crystal  symmetry  system  functional  remark  result  observed
Al$_5$Ga$_3$As$_4$Sb$_4$  R3m, no. 160  Si on the Sb site (site 4 of 4), substituted fraction x = 1/12  DFT (r2SCAN)  doubtful  net spin magnetic moment per cell 0.250 Bohr magnetons; largest local magnetic moment (spin contribution) 0.041 Bohr magnetons  -
Ba2Sr6Ca  C2/m  (001) surface, 11.9 Å film  DFT (r2SCAN)  -  E$_{vac}$ − E$_F$ 2.2 eV  -
NiMoSrP$_2$  I$\bar{4}$m2, no. 119  neutral interstitial C, supercell of 25 atoms  r2SCAN+rVV10+SOC  -  mean density of states in a window of roughly ±0.4 eV centred on E$_F$ 0.435 states/eV per atom  -
GaIr$_2$Ca$_2$(100) slab  Immm, no. 71  6.0 Å slab  DFT (r2SCAN)  -  calculated energy gap 0.0 eV  -
anti-CdI2-type dititanium oxide  -  F on the O site, substituted fraction x = 1/9  vdW-DF3-opt2  -  mean density of states in a window of roughly ±0.4 eV centred on E$_F$ 0.451 states/eV per atom  -
NbB$_3$  C2/c, no. 15  W on the Nb site, 25% W substitution  r2SCAN+rVV10+SOC  -  mean density of states in a window of roughly ±0.4 eV centred on E$_F$ 0.245 states/eV per atom  -
Pt$_4$Ca$_4$SiGe$_3$  R3, no. 146  -  DFT-PBEsol  -  polycrystalline P-wave velocity 3.599 km s⁻¹; transverse acoustic velocity v$_T$ in polycrystalline form 1.234 km s⁻¹; elastic Debye temperature θ$_D$ 149.6 K  -
TiZrBa$_2$O$_6$  P4mm, no. 99  -  RS-DDH  -  calculated widest band gap in the vicinity of the Fermi level 4.347 eV; calculated gap between the highest occupied and lowest unoccupied levels 4.347 eV  TiZrBa2O6 (alloy, Pm-3m): band gap 3.3 eV (diffuse reflectance)
Cu$_4$NiCo  P3m1, no. 156  -  PET-OMat-S (machine-learned potential)  -  minimum optical phonon frequency ω$_{min}$ at the Γ point (imaginary modes negative) 58.58 cm^-1  -
Rh$_5$MnSe$_8$  I$\bar{4}$m2, no. 119  Mo on the Rh site (4-fold site), substituted fraction x = 1/10  PBEsol+DMFT  -  largest screened d-shell local moment in the paramagnetic phase 3.884 Bohr magnetons; max. instantaneous d moment 4.002 Bohr magnetons  -
Ag$_3$Au$_2$  C2/m, no. 12  neutral interstitial B, supercell of 30 atoms, under silver-rich conditions  optB88-vdW  doubtful: it includes the strain energy of another functional's geometry  E$_{form}$ 2.2 eV  -
Nb$_6$Ti$_2$Zr  C2/m, no. 12  -  PET-MAD-S 1.6 (machine-learned potential)  without LO-TO splitting  maximum zone-center phonon frequency (no LO-TO splitting) 207 cm^-1  -